DFT results

| Crystal | Symmetry | System | Method | Remark | Result | experiment |
|---|---|---|---|---|---|---|
| erbium oxyfluoride | R-3m | - | HSE06 | - | volume per atom 13 Å³/atom | - |
| ScPtAl | P-62m | - | r²SCAN | - | E_f -1.2 eV per atom | - |
| InAl4N5 | R-3m | pressurized to 8 GPa | r²SCAN | - | change in cell volume -2.921 % | - |
| Rb2MgO2 | Ibam | - | BEEF-vdW | - | computed smallest valence-to-conduction band gap at the same k-point 2.688 eV | - |
| ZnTeO4 | P2/c | +3.6% (010) biaxial strain | HSE06 | doubtful: two programs disagree under PBEsol | computed electronic band gap 2.6 eV | - |
| Ti3PtZn2 | P-3m1 | - | PBEsol | - | intraband plasma frequency ωp (isotropic average) 3.054 eV; intraband plasma frequency ωp (E ∥ ab) 2.937 eV; ħω_p,c 3.277 eV; ρ × λ (directional average) 12.55 10⁻¹⁶ Ω m²; in-plane ρλ product 13.82 10⁻¹⁶ Ω m²; out-of-plane (c-axis) ρλ product 10.61 10⁻¹⁶ Ω m² | - |
| PtNi2Si2 | P4/mbm | - | PBEsol | - | frequency of the lowest Γ-point optical mode (negative values denote imaginary frequencies) 21.58 cm-1; ab-plane electron-phonon resistivity at room temperature 27.48 μΩ-cm; e-ph resistivity at room temperature (I ∥ c) 34.80 μΩ-cm; electron-phonon mass enhancement parameter λ 0.192; mean free path of electrons at room temperature 13.25 nm | - |
| Sn6SiC | P3m1 | - | optB88-vdW | - | E_f 0.5 eV per atom | - |
| TiCo2Pt | P4/mmm | -2.25% (001) biaxial strain | r²SCAN | doubtful; without LO-TO splitting | highest-frequency Γ mode without LO–TO splitting 272 cm-1 | - |
| GaAl2B2P5 | Imm2 | - | PET-OMAD-S (machine-learned potential) | - | frequency of the lowest Γ-point optical mode (negative values denote imaginary frequencies) 88.49 cm-1; mean κ_lat (T = 300 K) 31.91 W/(m·K); average lattice thermal conductivity of the isotopically pure crystal at room temperature 32.84 W/(m·K) | - |
| InGa2Ge | P4/mmm | - | PBEsol | doubtful | average DOS within approximately ±0.2 eV of the Fermi level 0.373 states/eV per atom; mean magnitude of the group velocity on the Fermi surface 11.93 10⁵ m/s | - |
| TaV2 | I4/mmm | - | r²SCAN | - | volume per atom 15 Å³/atom | TaV2 (Fd-3m): volume = 15.29 Å³/atom (diffraction) |
| SrBi2HfO6 | R3 | at 4 GPa | GW (G0W0@HSE06) | - | computed electronic band gap 4.4 eV | - |
| HfRhPtSi | I-4m2 | - | optB86b-vdW | - | E_f -0.8 eV per atom | - |
| Ga5P4Sb | I-4m2 | - | PBEsol | - | computed electronic band gap 0.7 eV | - |
| rock-salt TiC | Fm-3m | - | LDA | - | volume per atom 10 Å³/atom | volume = 10.13 Å³/atom (diffraction) |
| Pd2AuIn2 | P3m1 | - | r²SCAN | - | out-of-plane (c-axis) ρλ product 16.82 10⁻¹⁶ Ω m² | - |
| B6AsN5 | P31m | - | RPA@r2SCAN | - | excess enthalpy over a mechanical mixture of P63mc BN and P63mc BAs 459.2 meV atom⁻¹ | - |
| W2SnP | P4mm | - | r²SCAN | - | computed electronic band gap 0.0 eV | - |
| Ni3Sn | P63/mmc | - | r²SCAN | - | ab-plane electron-phonon resistivity at room temperature 17.22 μΩ-cm; e-ph resistivity at room temperature (I ∥ c) 7.019 μΩ-cm; electron-phonon mass enhancement parameter λ 0.161; mean free path of electrons at room temperature 12.27 nm | resistivity = 6.5 μΩ cm (single crystal, 300 K, resistivity with current along c) |
| Ba2SrTeO6 | R-3 | - | PBEsol | - | frequency of the lowest Γ-point optical mode (negative values denote imaginary frequencies) 37.64 cm-1 | - |
| NbS2 | R-3m | at 0.5 GPa | r2SCAN+D3(BJ) | - | frequency of the lowest Γ-point optical mode (negative values denote imaginary frequencies) 222.9 cm-1 | - |
| AsTaO4 | Cmc2_1 | - | r2SCAN+D3(BJ)-ATM | - | mean clamped-ion dielectric constant 5.112; polarization-averaged long-wavelength refractive index 2.261 | - |
| AgCuTlInSe4 | I-4 | - | WC | - | volume per atom 26 Å³/atom | - |
| Ac4AsPH4Br2 | C2/m | - | PET-MAD-S 1.6 (machine-learned potential) | - | E_f -1.5 eV per atom | - |
| B3P2Sb | Imm2 | uniaxial [100] strain of +3.6% | r²SCAN | - | computed electronic band gap 0.7 eV | - |
| CdI2-type silicon disulfide | - | +3% (0001) biaxial strain | MACE-MPA-0+D3(BJ) (machine-learned potential) | - | frequency of the lowest Γ-point optical mode (negative values denote imaginary frequencies) 218.4 cm-1 | - |
| SnGeSi | C2/m | -2.4% biaxial strain in the (100) plane, other dimensions held | PET-OMAD-S (machine-learned potential) | - | strain energy per atom 13.59 meV atom⁻¹; ⟨σ∥⟩ (tension positive) -3.783 GPa | - |
| Sc4TiC4 | I4/m | - | PBEsol | - | frequency of the lowest Γ-point optical mode (negative values denote imaginary frequencies) 240.1 cm-1; ab-plane electron-phonon resistivity at room temperature 55.10 μΩ-cm; e-ph resistivity at room temperature (I ∥ c) 56.70 μΩ-cm; electron-phonon mass enhancement parameter λ 0.525; mean free path of electrons at room temperature 2.920 nm | - |
| La7Al | Fm-3m | - | SevenNet-0 (machine-learned potential) | - | polycrystalline longitudinal elastic wave velocity vl 2.415 km/s; transverse wave speed cT in a polycrystalline solid 1.057 km/s; θD^el 109.9 K | - |
| Y2TeSeF2 | C2/m | +1% biaxial strain in the (010) plane, other dimensions held | PBEsol | doubtful | mean clamped-ion dielectric constant 6.940; polarization-averaged long-wavelength refractive index 2.634 | - |
| indium monotelluride | Fm-3m | - | LDA | - | average DOS within approximately ±0.2 eV of the Fermi level 0.450 states/eV per atom; mean magnitude of the group velocity on the Fermi surface 10.33 10⁵ m/s | - |